First-principles data

1. 4H diamond (carbon): Tersoff (force field) volume 5.7 Å³ per atom; vs measured: C (Fd-3m): volume = 5.67 Å³/atom (303 K, diffraction)
2. trigonal tellurium (P3$_1$21), -1.5% biaxial strain in the (11-20) plane: PBE+D3(BJ) volume 31.3 Å³ per atom; vs measured: unstrained Te (P3121): volume = 33.94 Å³/atom (diffraction)
3. hexagonal diamond tin (P6$_3$/mmc): GFN1-xTB (tight binding) volume 34.5 Å³ per atom; vs measured: Sn (I41/amd): volume = 27.05 Å³/atom (diffraction)
4. rock-salt yttrium monosulfide: DFT (LDA) volume 19.7 Å³ per atom; vs measured: volume = 20.65 Å³/atom (diffraction)
5. theta-aluminum oxide: MACE-MPA-0 (machine-learned potential) volume 9.7 Å³ per atom; vs measured: volume = 9.37 Å³/atom (diffraction)
6. Ti2CN (R-3m), +3% biaxial strain in the (0001) plane: DFT-PBEsol volume 10.0 Å³ per atom
7. PbGe$_4$Se$_3$Te$_2$ (R3m), +2.4% biaxial strain in the (0001) plane: DFT-PBEsol volume 25.4 Å³ per atom
8. AuAg9In2 (P4/mmm), +1.2% biaxial strain in the (100) plane: DFT-PBEsol volume 17.5 Å³ per atom
9. IrBC (P6$_3$mc): PET-OMat-S (machine-learned potential) volume 13.7 Å³ per atom
10. ordered Hf$_{0.5}$Ti$_{0.5}$VO$_4$ (Pm), at 8 GPa: DFT-r2SCAN volume 10.3 Å³ per atom
11. TiWO$_5$ (I4mm): PET-OMAD-S (machine-learned potential) volume 17.4 Å³ per atom
12. B5P2As2Sb (Imm2): DFT-PBEsol volume 13.6 Å³ per atom
13. fcc copper: EAM (force field) volume 11.8 Å³ per atom; vs measured: volume = 11.81 Å³/atom (diffraction)
14. Hf$_2$WTiO$_8$ (Cmm2), -3.6% uniaxial strain along [001]: DFT-PBEsol volume 11.5 Å³ per atom
15. ordered Co$_2$Hf$_{0.5}$Zr$_{0.5}$Ni$_2$ (Cmmm): DFT-PBEsol volume 12.9 Å³ per atom
16. NbRu (R$\bar{3}$m): SevenNet-l3i5 (machine-learned potential) volume 16.3 Å³ per atom; vs measured: NbRu (P4/mmm): volume = 15.88 Å³/atom (diffraction)